{"compound": "wurtz-kesterite ZnCu2GeSe4", "method": "r2SCAN meta-GGA", "average volume per atom [Å^3/atom]": 22, "observed": "ZnCu2GeSe4 (I-42m): volume = 21.73 Å³/atom (diffraction)"}
{"compound": "Ag2Rb2SiS4", "space_group": "Fddd", "method": "r2SCAN+rVV10", "E_form [eV atom⁻¹]": -0.9}
{"compound": "SnTi5S4", "space_group": "P-6m2", "system": "spin polarisation off", "method": "DFT (PBE)", "E_form [eV atom⁻¹]": -1.2}
{"compound": "LiAgIn2Po4", "space_group": "Pc", "method": "HSE06 hybrid DFT", "calculated Eg [eV]": 0.7}
{"compound": "ThBeO3", "space_group": "Pm-3m", "method": "r2SCAN meta-GGA", "ε∞ (r2SCAN)": 5.36}
{"compound": "Bi3O4Br", "space_group": "P4/mmm", "method": "DD-r2SCANH with spin-orbit coupling", "calculated Eg [eV]": 2.2}
{"compound": "Au3BaCs", "space_group": "Pm-3m", "method": "HSE06 hybrid DFT", "calculated smallest valence-to-conduction band separation at the same k-point [eV]": 2.19}
{"compound": "CrBeO4", "space_group": "I-4", "method": "DFT (PBEsol)", "calculated smallest valence-to-conduction band separation at the same k-point [eV]": 2.57}
{"compound": "BiPbSe2Br", "space_group": "C2/m", "method": "r2SCAN+rVV10", "E_form [eV atom⁻¹]": -0.6}
{"compound": "CsNiCrBr6", "space_group": "F-43m", "method": "DFT (PBE)", "total magnetic moment per atom [Bohr magnetons per atom]": 0.6}
{"compound": "HfRaF6", "space_group": "R-3", "method": "G0W0@r2SCAN", "smallest vertical quasi-particle gap at the G₀W₀ level with an r²SCAN reference [eV]": 11.74, "difference between the direct and fundamental band gaps (G0W0 from r2SCAN) [eV]": 0.00}
{"compound": "HgSe3S3", "space_group": "P-1", "method": "HSE06 hybrid DFT", "calculated smallest valence-to-conduction band separation at the same k-point [eV]": 1.92}